{"compound": "Fe1 In2 Ni1 Sm1", "space_group": "I4̄m2, No. 119", "method": "MACE-MPA-0 (machine-learned potential)", "remark": "doubtful: it relaxed to a cell whose proportions differ from the given one's by over 8%; without LO-TO splitting", "maximum zone-center phonon frequency (no LO-TO splitting) [cm^-1]": 201}
{"compound": "Ba7CaZr8O24", "space_group": "Pm-3m", "method": "rigid-ion Morse (force field)", "remark": "without LO-TO splitting", "maximum zone-center phonon frequency (no LO-TO splitting) [cm^-1]": 943}
{"compound": "Pb1 S6 Ti2 Zr1", "space_group": "P4/mmm, No. 123", "method": "PBE", "volume [Å^3/atom]": 20.3}
{"compound": "Be2 Cl1 N2 Y1", "space_group": "P6̄m2, No. 187", "system": "lattice parameters set to Be₂ScN₂Cl values", "method": "PBEsol", "computed minimum direct energy gap [eV]": 1.221}
{"compound": "Cd2MnS2Se", "space_group": "P3m1", "method": "SevenNet-l3i5 (machine-learned potential)", "remark": "not the ground state", "lowest optical phonon frequency at Γ (imaginary shown as negative) [cm^-1]": 30.71}
{"compound": "Cl3 Cs2 I3 Tl2", "space_group": "R3m, No. 160", "system": "+1% biaxial strain in (0001), no Poisson relaxation", "method": "PBE", "computed minimum direct energy gap [eV]": 1.013}
{"compound": "B4 Co3 La1 O12", "space_group": "R32, No. 155", "system": "+2% biaxial strain parallel to (0001)", "method": "PBEsol", "volume [Å^3/atom]": 9.4}
{"compound": "S2 Se1 Zn3", "space_group": "Imm2, No. 44", "system": "-3% biaxial strain in (010), no Poisson relaxation", "method": "PBE+D3(BJ)", "computed VBM–CBM gap [eV]": 1.98}
{"compound": "L10 iron platinum", "system": "+1.6% biaxial strain parallel to (001)", "experimental value": "unstrained FePt (P4/mmm): a = 2.722, c = 3.7 Å; unstrained FePt (tetraferroplatinum, tetragonal, P4/mmm): density = 15.16 g/cm³", "method": "PBE", "length of lattice vector a [angstrom]": 2.767, "c lattice constant [angstrom]": 3.709, "density [g/cm3]": 14.67, "mean NN distance [angstrom]": 2.696, "smallest first-neighbour distance of iron [angstrom]": 2.696, "longest Fe–X distance (X = first-shell neighbor) [angstrom]": 2.767}
{"compound": "Cu1 Ga1 Sb2 Te5", "space_group": "P3m1, No. 156", "method": "r²SCAN+D3(BJ)", "computed VBM–CBM gap [eV]": 0.00}
{"compound": "Pb3 S2 Se3 Sn2", "space_group": "R3̄m, No. 166", "system": "+2% biaxial strain parallel to (101̄0)", "method": "PBE", "length of lattice vector a [angstrom]": 4.259, "c lattice constant [angstrom]": 53.66, "density [g/cm3]": 6.736, "mean NN distance [angstrom]": 3.014, "smallest first-neighbour distance of tin [angstrom]": 2.928, "longest Sn–X distance (X = first-shell neighbor) [angstrom]": 3.057}
{"compound": "Li2MgSi2O6", "space_group": "R-3", "method": "PBE", "reciprocal of the direction-averaged inverse hole effective mass [m_e]": 2.778}
{"compound": "B1 C3 V6", "space_group": "Amm2, No. 38", "method": "PET-OMAD-S (machine-learned potential)", "ΔEf [eV/atom]": -0.60}
{"compound": "wurtzite AlSb", "space_group": "P63mc", "experimental value": "AlSb (F-43m): shear modulus = 31.9 GPa, Young's modulus = 83 GPa (polycrystal, 298 K)", "method": "PW91", "shear modulus (VRH average) [GPa]": 28.54, "Young's modulus E in the Hill approximation [GPa]": 71.97, "C11 [GPa]": 91.94, "C12 [GPa]": 33.69, "C13 [GPa]": 23.37}
{"compound": "C1 N3 Ti4", "space_group": "P4/mmm, No. 123", "method": "PBE", "length of lattice vector a [angstrom]": 3.018, "c lattice constant [angstrom]": 8.546, "density [g/cm3]": 5.238, "mean NN distance [angstrom]": 2.121, "smallest first-neighbour distance of nitrogen [angstrom]": 2.119, "longest N–X distance (X = first-shell neighbor) [angstrom]": 2.158}
{"compound": "Cd1 Mn1 Se2", "space_group": "C2/m, No. 12", "system": "-0.5% biaxial strain parallel to (010)", "method": "PBE", "magnetization M [μ_B/atom]": 0.00}
{"compound": "Ge2 Pd2 Pt3 Si3", "space_group": "Cmmm, No. 65", "method": "PBEsol", "DOS near EF (about ±0.2 eV) [states/eV per atom]": 0.360}
{"compound": "Se1 Ta3 Te7 W1", "space_group": "Pm, No. 6", "method": "r²SCAN+rVV10", "Ta-site bond length averaged over the 8 nearest neighbours [angstrom]": 2.853}
{"compound": "BaBiO2Br", "space_group": "I4mm", "method": "PBEsol", "length of lattice vector a [angstrom]": 4.059, "c lattice constant [angstrom]": 13.51, "density [g/cm3]": 6.838, "mean NN distance [angstrom]": 2.546, "smallest first-neighbour distance of bismuth [angstrom]": 2.243, "longest Bi–X distance (X = first-shell neighbor) [angstrom]": 2.243}
{"compound": "cubic indium zinc sulfide", "method": "PBE", "ΔEf [eV/atom]": -0.63}
{"compound": "As2 Cl2 In1 V1", "space_group": "Amm2, No. 38", "method": "PBE+D3(BJ)", "DOS near EF (about ±0.2 eV) [states/eV per atom]": 0.516, "spin polarization P close to the Fermi level [%]": 18.00, "maximum site-projected spin moment [μB]": 0.971}
{"compound": "V3WS4Se4", "space_group": "P-6m2", "method": "LDA", "remark": "doubtful: it includes the strain energy of another functional's geometry", "ΔEf [eV/atom]": -0.88}
{"compound": "Ga1 In1 O6 Zn3", "space_group": "R3m, No. 160", "system": "under 6 GPa", "method": "PBEsol", "length of lattice vector a [angstrom]": 3.256, "c lattice constant [angstrom]": 40.99, "density [g/cm3]": 6.311, "mean NN distance [angstrom]": 1.952, "smallest first-neighbour distance of indium [angstrom]": 2.165, "longest In–X distance (X = first-shell neighbor) [angstrom]": 2.170}
{"compound": "MoAg", "space_group": "Cmmm", "system": "-1.2% uniaxial strain along [100]", "method": "r2SCAN", "DOS near EF (about ±0.2 eV) [states/eV per atom]": 0.636, "mean Fermi velocity ⟨vF⟩ [10⁵ m/s]": 6.099}